{"formula": "monoclinic C₁₀H₄N₂S₂", "sg": "P2₁/c, no. 14", "xc": "r2SCAN+rVV10", "V/N [Å³ per atom]": 12.1, "measured": "volume = 12.86 Å³/atom (293 K, diffraction)"}
{"formula": "trigonal Ta₂CuCS₂", "sg": "P3m1, no. 156", "xc": "PBEsol", "V/N [Å³ per atom]": 14.2}
{"formula": "monoclinic Pb₄Zn₂N₂AsP", "sg": "Pm, no. 6", "xc": "PBEsol", "V/N [Å³ per atom]": 21.8}
{"formula": "rhombohedral Rh₃Cu₂", "sg": "R3̄m, no. 166", "xc": "MACE-MPA-0 (machine-learned potential)", "V/N [Å³ per atom]": 13.5}
{"formula": "HfN", "sg": "P-62m", "case": "+1.5% biaxial strain in the (0001) plane", "xc": "r²SCAN", "V/N [Å³ per atom]": 12.9, "measured": "unstrained HfN (Fm-3m): volume = 11.53 Å³/atom (diffraction)"}
{"formula": "monoclinic Fe₂TeSeS₂", "sg": "Pm, no. 6", "case": "8 GPa", "xc": "PBEsol", "V/N [Å³ per atom]": 15.1}
{"formula": "rhombohedral CrMn₃Te₈", "sg": "R3̄m, no. 166", "xc": "rev-vdW-DF2", "V/N [Å³ per atom]": 25.7}
{"formula": "trigonal Ta₂Re₂S₅Te₃", "sg": "P3m1, no. 156", "xc": "r2SCAN+D3(BJ)", "V/N [Å³ per atom]": 20.7}
{"formula": "rhombohedral NiCo₂TiO₆", "sg": "R3, no. 146", "xc": "HSE06", "V/N [Å³ per atom]": 9.1}
{"formula": "tetragonal Ni₂Ge", "sg": "P4/nmm, no. 129", "case": "under biaxial strain of +2% in the (001) plane", "xc": "MACE-MPA-0 (machine-learned potential)", "V/N [Å³ per atom]": 12.8}
{"formula": "Li2O8IBr", "sg": "I-4m2", "xc": "PBEsol", "V/N [Å³ per atom]": 13.6}
{"formula": "Cd3HgS4", "sg": "Pmm2", "xc": "PET-OMat-S (machine-learned potential)", "V/N [Å³ per atom]": 26.3}